Computed values

Crystal  Space group  Functional  Curie–Weiss temperature [K]  experiment
M'-GdTaO4  -  r²SCAN  -4.8  GdTaO4 (C2/c): Curie-Weiss temperature -2.77 K (fitted from 50 to 300 K, by magnetic susceptibility, on a polycrystal)
NaCr3O8  C2/m  r2SCAN+U  -1.9  -